1. Na₆ZnO₄ (P6₃mc, no. 186): DFT-r2SCAN formation enthalpy -1.5 eV atom⁻¹
2. K₂SnTe₂ (Immm, no. 71): r2SCAN+rVV10 formation enthalpy -0.7 eV atom⁻¹
3. PrRu₂B₂ (Fddd, no. 70): DFT-r2SCAN formation enthalpy -0.6 eV atom⁻¹
4. BeUO₄ (I4₁/amd, no. 141): DFT-r2SCAN formation enthalpy -3.1 eV atom⁻¹
5. BaTaS3 (P63/mmc): vdW-DF3-opt2 formation enthalpy -1.6 eV atom⁻¹
6. Th5Sn3 (P63/mcm): DFT-r2SCAN formation enthalpy -0.6 eV atom⁻¹; vs lab value: formation enthalpy -510 kJ/mol (give or take 0.021, by direct synthesis calorimetry)
7. LiTiCoSn (F-43m, no. 216): r2SCAN+rVV10 formation enthalpy -0.4 eV atom⁻¹
8. LiScIrGa (F-43m, no. 216): DFT-r2SCAN formation enthalpy -0.7 eV atom⁻¹
9. Li₂TeCl₆ (P4₂/mnm, no. 136): r2SCAN+rVV10 formation enthalpy -1.4 eV atom⁻¹
10. MgTi₂NH (R3m, no. 160): DFT-r2SCAN formation enthalpy -0.9 eV atom⁻¹
11. Na3TcO2N2 (Fmm2): r2SCAN+rVV10 formation enthalpy -1.1 eV atom⁻¹
12. LaNiGe₃ (I4mm, no. 107): DFT-r2SCAN formation enthalpy -0.6 eV atom⁻¹
13. ReRhPt (Pnma, no. 62): DFT (LDA) formation enthalpy -0.2 eV atom⁻¹
14. Mg₂WTe₂Cl₄ (P3m1, no. 156): r2SCAN+rVV10 formation enthalpy -1.5 eV atom⁻¹
15. SmO₂H (R-3m, no. 166): DFT-r2SCAN formation enthalpy -2.6 eV atom⁻¹
16. Sc₂Ni (I4/mcm, no. 140): DFT-r2SCAN formation enthalpy -0.3 eV atom⁻¹
17. CuTh5PO9 (P-3m1): DFT-r2SCAN formation enthalpy -3.7 eV atom⁻¹
18. TiMo₂AlC₂ (P6₃/mmc, no. 194): DFT-r2SCAN formation enthalpy -0.5 eV atom⁻¹
19. YScS₃ (Pnma, no. 62): DFT-HSE06 formation enthalpy -2.2 eV atom⁻¹
20. SbTeI (C2/m, no. 12): r2SCAN+rVV10 formation enthalpy -0.3 eV atom⁻¹; vs lab value: formation enthalpy -55.9 kJ/mol (at 298 K, by electromotive force measurements)
21. KAlH4 (Ama2): DFT-r2SCAN formation enthalpy -0.3 eV atom⁻¹; vs lab value: KAlH4 (Pnma): formation enthalpy -183.7 kJ/mol, or -0.3173 eV/atom (single crystal, 298 K)
22. LuPt₂Te₆ (P-3m1, no. 164): rev-vdW-DF2 formation enthalpy -0.6 eV atom⁻¹
23. Li₆BaAu (R-3m, no. 166): DFT-r2SCAN formation enthalpy -0.2 eV atom⁻¹
24. SrCu₂Ga (R-3m, no. 166): DFT-PBEsol formation enthalpy -0.2 eV atom⁻¹
25. BiAsTeSe₂ (R3m, no. 160): rev-vdW-DF2 formation enthalpy -0.2 eV atom⁻¹
26. Pd₂P₃S (P-1, no. 2): DFT-r2SCAN formation enthalpy -0.5 eV atom⁻¹
27. Ti₃S₄ (P6₃/m, no. 176): DFT-r2SCAN formation enthalpy -1.7 eV atom⁻¹
28. Ba₆In₄Pb (P4/mmm, no. 123): DFT-r2SCAN formation enthalpy -0.5 eV atom⁻¹
29. anti-Ruddlesden-Popper Sr₄P₂O (I4/mmm, no. 139): r2SCAN+rVV10 formation enthalpy -1.8 eV atom⁻¹
30. CsCuSe (Cmcm, no. 63): DFT-HSE06 formation enthalpy -0.8 eV atom⁻¹
31. TlSbS₂ (C2/c, no. 15): DFT-HSE06 formation enthalpy -0.3 eV atom⁻¹
32. NbSe₂S₂ (P-1, no. 2): r2SCAN+rVV10 formation enthalpy -0.7 eV atom⁻¹